Simulation summary

- monoclinic LuScV3O8 (Cm): DFT (r2SCAN) ρ 5.681 g/cc, mean nearest-neighbour (NN) spacing 1.989 Å, lattice parameter a 10.75 Å, unit-cell parameter b 5.807 Å, length of lattice vector c 5.001 Å, angle β between the conventional lattice vectors a and c 110.4 °
- orthorhombic BaGa2Se4 (Cccm), I dopant on a Se site (site 1 of 2), 1/16 substitution: MACE-MPA-0 (machine-learned potential) substitution energy 0.89 eV
- triclinic ZnHg2S3 (P1): rVV10 (remark: doubtful: the cell and its end members may not have kept one structure) E_mix (ref. HgS and ZnS, both P3221) 27.16 meV per atom
- D03 Fe3Al: DFT (LDA) density of states N(E) averaged over approximately EF ± 0.4 eV 1.159 states/eV per atom, spin polarization P close to the Fermi level -20.41 %, maximum atom-resolved spin moment 2.317 Bohr magnetons [observed: ordered moment 1.46 μB (for Fe, Fe II site, average)]
- trigonal RbCdInCl6 (P312), neutral vacant Cl site, simulation box of 27 atoms: AM05 cell spin magnetic moment 1 Bohr magnetons, maximum atom-resolved spin moment 0.483 Bohr magnetons
- trigonal SrCaAg2As2 (P-3m1), (11-20) facet, 6.7 Å thick: DFT (r2SCAN) surface energy 0.93 J/m²
- orthorhombic AgCoF4 (Cmmm): MS-B86bl (remark: not the ground state; doubtful) calculated width of the largest electronic gap close to EF 0.234 eV
- Mg4AlSn (P4/mmm), (101) surface, 3.9 Å film: MS-B86bl (remark: doubtful: it includes the strain energy of another functional's geometry) surface energy 0.56 J/m²
- tetragonal CaCuAs (I41md), (1 1 0) facet, 7.2 Å thick: hybrid DFT (HSE06) E_vac − E_VBM 4.33 eV
- FeCo4Ni7 (P-1): BEEF-vdW total magnetic moment per atom 1.15 μB/atom
- trigonal RbNaIrF6 (P312): hybrid DFT (HSE06) calculated width of the largest electronic gap close to EF 2.676 eV, calculated highest occupied to lowest unoccupied eigenvalue gap 2.145 eV, maximum atom-resolved spin moment 0.641 Bohr magnetons
- rhombohedral Sc2GeTe (R-3m): HSE12s density of states N(E) averaged over approximately EF ± 0.4 eV 0.120 states/eV per atom
- Pt3GaO8 (R-3m), neutral Ga interstitial, 24-atom cell, from the pure elements: r²SCAN+rVV10+SOC E_f -2.61 eV
- orthorhombic YCoAl2 (Cmcm), (0 0 1) facet, 3.5 Å thick: hybrid DFT (HSE06) calculated E_gap 0.00 eV
- monoclinic Cu2GaFeS4 (C2): DFT (r2SCAN) density of states N(E) averaged over approximately EF ± 0.4 eV 0.307 states/eV per atom, spin polarization P close to the Fermi level -25.63 %, maximum atom-resolved spin moment 3.613 Bohr magnetons
- Cs2Ga2As2O, (110) thin film, ~8 Å thick, indexed on the ordered crystal's axes: hybrid DFT (HSE06) E_vac − E_VBM 3.43 eV
- monoclinic Y3Cu4Si2 (C2/m), neutral vacant Y site (site 1 of 2), pure-element reservoirs, 27-atom supercell: DFT (PBEsol) E_f 3.99 eV
- tetragonal U2Rh2In (P4/mbm), neutral vacant In site, pure-element reservoirs, 30-atom supercell: DFT (PBEsol) E_f 2.61 eV
- rhombohedral Hf6InN (R-3): optB88-vdW density of states N(E) averaged over approximately EF ± 0.2 eV 0.806 states/eV per atom
- cubic La2Sn2O7 (Fd-3m), Y dopant on a La site, 1/8 substitution: CAM-B3LYP calculated width of the largest electronic gap close to EF 7.529 eV, calculated highest occupied to lowest unoccupied eigenvalue gap 7.529 eV [observed: undoped La2Sn2O7 (cubic, Fd-3m): optical gap 3.93 eV (hydrothermal powder, 13 nm crystallites, from absorption edge, UV-vis diffuse reflectance)]
- Ca3V2O8 (C2/m), Ti substituting for V, 1 in 8: HISS calculated highest occupied to lowest unoccupied eigenvalue gap 3.275 eV, cell spin magnetic moment 1 Bohr magnetons, maximum atom-resolved spin moment 0.806 Bohr magnetons
- orthorhombic CaGaAl2 (Pnma), (0 0 1) facet, 11.3 Å thick: DFT (PBEsol) electron work function 3.82 eV
- Cs2TcBr6, (110) film, about 11 Å thick (on the ordered crystal's own axes): hybrid DFT (HSE06) (remark: doubtful: the run may have ended in a false, metastable or unconverged electronic or spin state) calculated E_gap 0.00 eV
- wolframite-type MgMoO4, Na dopant on a Mo site, 1/4 substitution: hybrid DFT (HSE06) calculated width of the largest electronic gap close to EF 2.640 eV, calculated highest occupied to lowest unoccupied eigenvalue gap 2.640 eV, cell spin magnetic moment 5 Bohr magnetons, maximum atom-resolved spin moment 0.869 Bohr magnetons [observed: undoped MgMoO4 (C2/m): band gap 4.97 eV (single crystal, optical absorption edge)]
- monoclinic Cu3AsSSe3 (Cm), Ge dopant on an As site, 1/4 substitution: DFT (r2SCAN) density of states N(E) averaged over approximately EF ± 0.4 eV 0.352 states/eV per atom
- tetragonal Cu3AsS4: HLE17 density of states N(E) averaged over approximately EF ± 0.4 eV 0.192 states/eV per atom
- Th3P4-type U3Sb4: DFT (PBEsol) lattice parameter a 8.954 Å [observed: a = 9.113 Å]
- tetragonal CaBe2N2 (I4/mcm), (1 0 0) facet, 5.5 Å thick: PET-OMat-S+D3(BJ) (machine-learned potential) surface energy 2.69 J/m²
- hexagonal Zr3Rh2PdAl3 (P-62m), (10-10) facet, 18.5 Å thick: r²SCAN+SOC density of states N(E) averaged over approximately EF ± 0.2 eV 0.596 states/eV per atom
- CoMn2S4 (C2/m): DFT (PBEsol) (remark: not the ground state) ρ 5.424 g/cc, mean nearest-neighbour (NN) spacing 2.224 Å, lattice parameter a 11.27 Å, unit-cell parameter b 3.190 Å, length of lattice vector c 5.586 Å, angle β between the conventional lattice vectors a and c 115.1 °
- Ta3NbC2N2 (Pmm2): PET-OMAD-S (machine-learned potential) volume per atom 11.0 A^3/atom
- Zr4GaPN2 (P-6m2): DFT (r2SCAN) volume per atom 15.7 A^3/atom